- InGaSSe (space group R3m): PBE+D3(BJ) average volume per atom 25.2 Å^3/atom
- Sn3Cd2ZnO6 (space group Cm): PBEsol average volume per atom 17.6 Å^3/atom
- HfTa4C5 (space group C2/m): PET-OMAD-S (machine-learned potential) average volume per atom 11.2 Å^3/atom
- Zn2HfSr (space group P4/mmm): PBE average volume per atom 22.5 Å^3/atom
- CoFeB (space group Fmmm): PBEsol average volume per atom 8.5 Å^3/atom
- Mg2Li (space group P6_3/mmc): PBE+D3(BJ) average volume per atom 20.3 Å^3/atom
- Sn4Au3AgLa3 (space group Cm): PBEsol average volume per atom 24.2 Å^3/atom
- copper manganese tin sulfide (Cu2MnSnS4) (space group Fmm2): MACE-MPA-0 (machine-learned potential) average volume per atom 20.6 Å^3/atom
- rock-salt rubidium chloride: PET-OMAD-S (machine-learned potential) average volume per atom 35.0 Å^3/atom [measured: volume 35.63 Å³/atom (diffraction)]
- ZnMg3Cl8 (space group P1): r2SCAN average volume per atom 27.4 Å^3/atom
- NiIn3 (space group C2/m): PET-OMat-S (machine-learned potential) average volume per atom 22.2 Å^3/atom
- YSc3B8 (space group P6/mmm): MACE-MPA-0 (machine-learned potential) average volume per atom 10.5 Å^3/atom
- Au3Pt (space group C2/m): EAM (force field) average volume per atom 17.4 Å^3/atom
- Cd4Zn4S4Se3Te (space group Pm): Stillinger-Weber (force field) average volume per atom 24.4 Å^3/atom
- lithium hydride (LiH) (space group Fm-3m): r2SCAN average volume per atom 8.0 Å^3/atom [measured: volume 8.45 Å³/atom (diffraction)]
- stannic oxide (SnO2) (space group P3_221): CHGNet 0.3.0+D3(BJ) (machine-learned potential) average volume per atom 13.5 Å^3/atom [measured: SnO2 (P42/mnm): volume 11.92 Å³/atom (diffraction)]
- ZrSiSe (space group P4/nmm): r2SCAN average volume per atom 18.6 Å^3/atom [measured: volume 18.30 Å³/atom (diffraction)]
- AlGaP2 (space group P3m1): PET-OMat-S (machine-learned potential) average volume per atom 20.9 Å^3/atom
- GaAlN2 (space group Pmn21): PBE+D3(BJ) average volume per atom 11.0 Å^3/atom
- BiSbSe3 (space group R3m): rev-vdW-DF2 average volume per atom 28.7 Å^3/atom
- BTaO4 (space group I4_1/amd): PBEsol average volume per atom 8.8 Å^3/atom [measured: volume 8.82 Å³/atom (diffraction)]
- RuZrSi (space group P-62m): PBE average volume per atom 16.0 Å^3/atom [measured: volume 15.78 Å³/atom (diffraction)]
- RuZrTi2O8 (space group Immm): PBE average volume per atom 11.3 Å^3/atom
- Ta (space group Im-3m): LDA average volume per atom 17.2 Å^3/atom [measured: volume 18.06 Å³/atom (diffraction)]